DFT results

Task: estimate the r2SCAN result for the (100) surface plane of olivine-type SnMg₂S₄.
Answer: surface energy 0.45 J/m²

Q: What does r2SCAN give for the (0001) surface of V7W (R-3m)?
A: The surface energy is 2.58 J/m².

Task: estimate the r2SCAN result for the (111) surface of Ca3RuO6 (P21/c).
Answer: work function 5.33 eV

Task: estimate the r2SCAN result for FeV₂Si (Ama2, No. 40).
Answer: bulk modulus 176 GPa

Q: What does r2SCAN give for the (011) surface plane of copper(II) metavanadate (CuV₂O₆) (P-1, No. 2) (remark: perhaps lowered by a distortion)?
A: The surface energy is 0.49 J/m².

Q: What does r2SCAN give for GaCo₅Y₅ (Cmcm, No. 63)?
A: The density is 6.16 g/cm³, the energy above competing phases is 51 meV/atom, the cohesive energy is 4.47 eV/atom and the states at Fermi level is 0.61 per eV per atom.

Q: What does HSE06 give for Sn₃Ti₂O₁₀ (Cmm2, No. 35)?
A: The net moment is 0.00 μB per atom.

Task: estimate the r2SCAN result for Ti₂Cr₂LaCa₃O₁₂ (Pm, No. 6).
Answer: largest atomic moment 1.99 μB, magnetisation 0.00 T and lead of parallel spins over the best other order -8 meV per magnetic atom

Task: estimate the r2SCAN result for HfSc₄N₄ (I4/m, No. 87).
Answer: bulk modulus 179 GPa

Task: estimate the HSE06 result for PrAsTe (Pnma) (remark: 4f levels left out).
Answer: calculated least direct gap 0.50 eV

Task: estimate the r2SCAN+rVV10 result for potassium pentafluorobismuthate(III) (K₂BiF₅) (Pnma, No. 62).
Answer: shear modulus 15 GPa and Young's modulus 39 GPa

Q: What does r2SCAN+rVV10 give for KInTe2 (I4/mcm)?
A: The energy given off on taking up O2 is 4.54 eV per molecule and the mass that the first step takes up as O2 is 5.9 %.

Task: estimate the r2SCAN result for Zr₂Li₆O₇ (C2/c, No. 15).
Answer: net moment 0.00 μB per atom

Task: estimate the r2SCAN+rVV10 result for In₅Se₆ (C2/m, No. 12).
Answer: volume 25.1 Å³ per atom

As measured, Sb2TeSe2 (R3m) has a volume of 28.79 Å³/atom (diffraction).
Task: estimate the r2SCAN result for Sb2TeSe2 (C2/m).
Answer: volume 31.3 Å³ per atom

Task: estimate the HSE06 result for AlLiSi (F-43m, No. 216).
Answer: calculated least direct gap 2.29 eV

Q: What does r2SCAN give for Al4SnO7 (Pmn21)?
A: The density is 3.46 g/cm³ and the cohesive energy is 6.01 eV/atom.

Task: estimate the r2SCAN result for Al₂Ba₃P₄ (Pnma, No. 62).
Answer: shear modulus 26 GPa and Young's modulus 65 GPa

Task: estimate the r2SCAN result for Ta₅TiC₃ (C2/m, No. 12).
Answer: volume 13.8 Å³ per atom

As measured, NH6PO4 (I-42d) has an optical gap of 6.8 eV (approximate one-photon absorption edge).
Q: What does HSE06 give for monoammonium phosphate (NH₆PO₄) (I-42d, No. 122)?
A: The calculated band gap is 7.42 eV.

Task: estimate the HSE06 result for Ba2CeMnO5 (Pnma).
Answer: volume 17.1 Å³ per atom

Task: estimate the r2SCAN+D4 result for CH4 (I-43m).
Answer: net moment 0.00 μB per atom

Q: What does r2SCAN give for sodium yttrium oxide (NaYO₂) (C2/c, No. 15)?
A: The net moment is 0.00 μB per atom.

Task: estimate the r2SCAN+rVV10 result for SbSiTe₃ (R-3, No. 148).
Answer: volume 32.6 Å³ per atom